Q: What does HSE06@PBE give for Au2BiGaO4 (space group P-3m1)?
A: The calculated direct gap E$_{g}$,dir is 1.776 eV.

Task: estimate the GW (G0W0@LDA) result for PbCdF$_{4}$ (space group P4/mmm, No. 123) (+3% uniaxial strain parallel to [110]).
Answer: calculated direct gap E$_{g}$,dir 5.781 eV

Task: estimate the HSE06@PBE result for ordered W$_{0.25}$Mo$_{0.75}$S$_{2}$ (space group Pmm2, No. 25).
Answer: calculated direct gap E$_{g}$,dir 1.959 eV

Task: estimate the r2SCAN0 result for cinnabar-phase CdTe (ε$_{biax}$ = +0.75% in the (0001) plane).
Answer: calculated direct gap E$_{g}$,dir 1.682 eV
Experiment gives unstrained CdTe (F-43m) a band gap of 1.45 eV (bulk).

Task: estimate the HSEsol result for In3Ga2AlP6 (space group C2).
Answer: calculated direct gap E$_{g}$,dir 2.004 eV

Task: estimate the r2SCAN0 result for ordered Hf$_{0.5}$Ti$_{0.5}$SiO$_{4}$ (space group I$\bar{4}$m2, No. 119).
Answer: calculated direct gap E$_{g}$,dir 5.239 eV

Q: What does WC give for ordered AlP$_{0.5}$As$_{0.5}$ (space group R3m, No. 160)?
A: The calculated direct gap E$_{g}$,dir is 2.007 eV.

Q: What does PBE0@PBE give for a nanosheet of ordered Ge$_{0.5}$Sn$_{0.5}$Se$_{2}$ (both in-plane lattice constants changed by +0.8%)?
A: The calculated direct gap E$_{g}$,dir is 1.624 eV.

Task: estimate the PBE0@PBE result for Pb$_{2}$SbBr (space group P3m1, No. 156) (+1.5% biaxial (0001) strain at constant perpendicular cell length).
Answer: calculated direct gap E$_{g}$,dir 1.298 eV

Task: estimate the PBE result for Sr$_{2}$CaMoO$_{6}$ (space group Fm$\bar{3}$m, No. 225) (pressurized to 2 GPa).
Answer: calculated direct gap E$_{g}$,dir 2.177 eV
Experiment gives Sr2CaMoO6 (P21/c) at ambient pressure an optical gap of 2.7 eV (at room temperature, from the onset of optical absorption).

Q: What does r²SCAN give for rhombohedral AgBiSe$_{2}$?
A: The calculated direct gap E$_{g}$,dir is 1.164 eV.

Task: estimate the PBEsol result for Ta$_{3}$SbO$_{10}$ (space group P4mm, No. 99).
Answer: calculated direct gap E$_{g}$,dir 1.636 eV

Task: estimate the HSE06@PBE result for La5YO9 (space group R3) (+3.6% biaxial strain in the (0001) plane).
Answer: calculated direct gap E$_{g}$,dir 5.485 eV

Q: What does HSE06@PBE give for ordered Cd$_{0.75}$Zn$_{0.25}$S (space group Pm, No. 6)?
A: The calculated direct gap E$_{g}$,dir is 2.227 eV.

Task: estimate the PBE0@PBE result for Sn$_{3}$S$_{5}$Se (space group P3m1, No. 156) (ε$_{biax}$ = +0.75% in the (0001) plane).
Answer: calculated direct gap E$_{g}$,dir 2.605 eV

Task: estimate the HSE06@PBE result for SrGaSnH (space group P3m1, No. 156).
Answer: calculated direct gap E$_{g}$,dir 0.945 eV

Task: estimate the PBEsol result for ordered Ge$_{0.5}$Si$_{0.5}$C (space group R3m, No. 160) (+1% biaxial (11$\bar{2}$0) strain at constant perpendicular cell length).
Answer: calculated direct gap E$_{g}$,dir 2.562 eV

Task: estimate the revPBE result for Te-I.
Answer: calculated direct gap E$_{g}$,dir 0.267 eV
In the lab, Te (P3221) shows a band gap of 0.33 eV.

Q: What does optB88-vdW give for BaTeF$_{6}$ (space group Fdd2, No. 43) (-1% uniaxial strain parallel to [010])?
A: The calculated direct gap E$_{g}$,dir is 5.275 eV.

Task: estimate the AM05 result for ordered Na$_{2}$S$_{0.5}$Se$_{0.5}$ (space group P4/mmm, No. 123) (ε$_{biax}$ = +2% in the (001) plane).
Answer: calculated direct gap E$_{g}$,dir 2.234 eV

Q: What does PBEsol give for Mg$_{6}$S$_{4}$TeSe (space group P3, No. 143) (-3.6% biaxial (0001) strain at constant perpendicular cell length)?
A: The calculated direct gap E$_{g}$,dir is 2.746 eV.

Task: estimate the PBE0@PBE result for ordered Cd$_{0.8}$Hg$_{0.2}$Te (space group Imm2, No. 44).
Answer: calculated direct gap E$_{g}$,dir 1.497 eV
Experimentally, Cd0.8Hg0.2Te (alloy, F-43m) has a band gap of 1.05 eV (300 K, optical transmission).

Task: estimate the PBEsol+D3 result for ordered Ga$_{0.875}$Al$_{0.125}$P (space group P$\bar{4}$m2, No. 115) (ε$_{biax}$ = +2.4% in the (001) plane).
Answer: calculated direct gap E$_{g}$,dir 1.127 eV

Task: estimate the PBE result for CuPt-ordered GaAlAs2 (space group R3m).
Answer: calculated direct gap E$_{g}$,dir 0.683 eV

Task: estimate the HSE06 result for CuP$_{2}$ (space group P2$_{1}$/c, No. 14).
Answer: calculated direct gap E$_{g}$,dir 1.588 eV

Q: What does PBE0@PBE give for wurtzite AlN (space group P6$_{3}$mc, No. 186) (ε$_{biax}$ = +2% in the (0001) plane)?
A: The calculated direct gap E$_{g}$,dir is 5.807 eV.
Experiment gives unstrained AlN (wurtzite, P63mc) a band gap of 6.0 eV (300 K).

Q: What does PBEsol give for CdHgZn3S5 (space group R3m) (+1.6% biaxial strain in the (0001) plane, other dimensions held)?
A: The calculated direct gap E$_{g}$,dir is 0.684 eV.

Task: estimate the GW (G0W0@LDA) result for TlI (space group Fm$\bar{3}$m, No. 225).
Answer: calculated direct gap E$_{g}$,dir 3.008 eV
Measurements on TlI (Cmcm) find a band gap of 2.8 eV.

Q: What does PBE give for MgGa$_{2}$GeN$_{4}$ (space group Pmm2, No. 25) (+2% biaxial (001) strain at constant perpendicular cell length)?
A: The calculated direct gap E$_{g}$,dir is 0.911 eV.

Q: What does HSE06 give for Cs$_{2}$PbGeI$_{6}$ (space group P4/mmm, No. 123) (pressurized to 6 GPa)?
A: The calculated direct gap E$_{g}$,dir is 0.460 eV.

Q: What does PBE0@PBE give for InAl$_{2}$N$_{3}$ (space group Cm, No. 8)?
A: The calculated direct gap E$_{g}$,dir is 3.465 eV.

Q: What does PBEsol give for NaLaZr2O6 (space group Imm2)?
A: The calculated direct gap E$_{g}$,dir is 3.681 eV.